First-principles data

[PBE] CuInS2 (space group Pmn21): formation energy = -0.44 eV per atom [expt.: CuInS2 (I-42d): formation enthalpy = -222 kJ/mol, or -0.574 eV per atom (give or take 0.034, from 902 to 1,110 K, by Knudsen-cell mass spectrometry)]